Crystal & Symmetry & Case & Functional & Remark & Result & experiment \\
\hline
BiSbTe$_{3}$ & R3m, no. 160 & - & PBE+D3(BJ) & - & lattice parameter a 4.330 Å; unit-cell parameter c 30.07 Å; volumetric mass density 7.280 g/cm3; mean distance to the closest neighbouring atom 3.063 Å; average interlayer distance d 10.02 Å & - \\
WSSe & P3m1, no. 156 & - & PBE+D3(BJ) & - & lattice parameter a 3.216 Å; unit-cell parameter c 24.91 Å & - \\
MoSTe & R3m, no. 160 & As$_{S}$, 14.3% As & r2SCAN+D3(BJ) & - & lattice parameter a 3.379 Å; unit-cell parameter c 19.07 Å; average distance from the dopant site to its 3 nearest neighbors 2.535 Å; relative change in volume per atom -0.632 % & - \\
WO3 & P4/nmm & - & GGA-PBE & - & lattice parameter a 5.366 Å; unit-cell parameter c 3.984 Å & a = 5.25, c = 3.915 Å (tetragonal, above 700 °C) \\
HfPtSi & Pnma, no. 62 & - & GGA-PBEsol & - & lattice parameter a 6.523 Å; unit-cell parameter b 3.871 Å; unit-cell parameter c 7.499 Å; volumetric mass density 14.09 g/cm3; mean distance to the closest neighbouring atom 2.548 Å; minimum nearest-neighbour distance 2.461 Å & a = 6.549, b = 3.883, c = 7.506 Å (diffraction, on the paper's own axes) \\
Mo$_{2}$Se$_{3}$Te & P3m1, no. 156 & As$_{Te}$, 1 in 4 & PBE+D3(BJ) & - & lattice parameter a 3.314 Å; unit-cell parameter c 12.87 Å; average distance from the dopant site to its 3 nearest neighbors 2.568 Å; relative change in volume per atom -1.718 % & - \\
CSi$_{7}$ & R3, no. 146 & - & GGA-PBEsol & - & lattice parameter a 8.749 Å; unit-cell parameter c 5.631 Å & - \\
TaSiAs & P4/nmm & - & GGA-PBEsol & - & lattice parameter a 3.480 Å; unit-cell parameter c 7.853 Å; volumetric mass density 9.918 g/cm3; mean distance to the closest neighbouring atom 2.596 Å; minimum nearest-neighbour distance 2.461 Å & a = 3.499, c = 7.857 Å (diffraction) \\
TaNb2C3 & P-3m1 & Pb substituting for Nb, 1 in 8 & GGA-PBE & - & lattice parameter a 3.206 Å; unit-cell parameter c 7.833 Å; average distance from the dopant site to its 6 nearest neighbors 2.363 Å; relative change in volume per atom 3.476 % & - \\
In3GaSe4 & P3m1 & Ge substituting for In (site 2 of 3), 16.7% Ge & PBE+D3(BJ) & - & lattice parameter a 3.970 Å; unit-cell parameter c 16.32 Å; average distance from the dopant site to its 4 nearest neighbors 2.524 Å; relative change in volume per atom -0.652 % & - \\
fluorite-type cobalt disilicide & - & - & GGA-PBE & - & lattice parameter a 5.359 Å & a = 5.365 Å (cubic) \\
cubic CsPbBr3 & Pm-3m & - & r²SCAN & - & lattice parameter a 5.937 Å; volumetric mass density 4.602 g/cm3; mean distance to the closest neighbouring atom 3.214 Å; average distance between Pb and its 6 nearest neighbours 2.968 Å & a = 5.874 Å (cubic perovskite); CsPbBr3 (orthorhombic, Pnma): density 4.86 g/cm³ \\
NaCl-type lithium hydride & - & Ni$_{Li}$, 12.5% Ni & r²SCAN & doubtful & lattice parameter a 3.925 Å; relative change in volume per atom -4.612 % & - \\
Ge$_{7}$Si & P3m1, no. 156 & - & GGA-PBE & - & lattice parameter a 4.044 Å; unit-cell parameter c 13.26 Å & - \\
CaCl2-type calcium dibromide & Pnnm, no. 58 & - & GGA-PBEsol & - & lattice parameter a 6.506 Å; unit-cell parameter b 6.850 Å; unit-cell parameter c 4.302 Å; volumetric mass density 3.462 g/cm3; mean distance to the closest neighbouring atom 2.870 Å; average distance between Br and its 3 nearest neighbours 2.877 Å & a = 6.584, b = 6.871, c = 4.342 Å (diffraction, on the paper's own axes), density 3.3 g/cm³ (298 K) \\
CuGaO2 & - & F substituting for O (site 3 of 4) in a sheet, 25% F & GGA-PBEsol & - & lattice parameter a 3.070 Å; thickness d from the bottommost to the topmost atom 9.709 Å; d$_{avg}$ (doped site to nearest atom) 1.814 Å; areal strain based on area per atom 0.560 % & - \\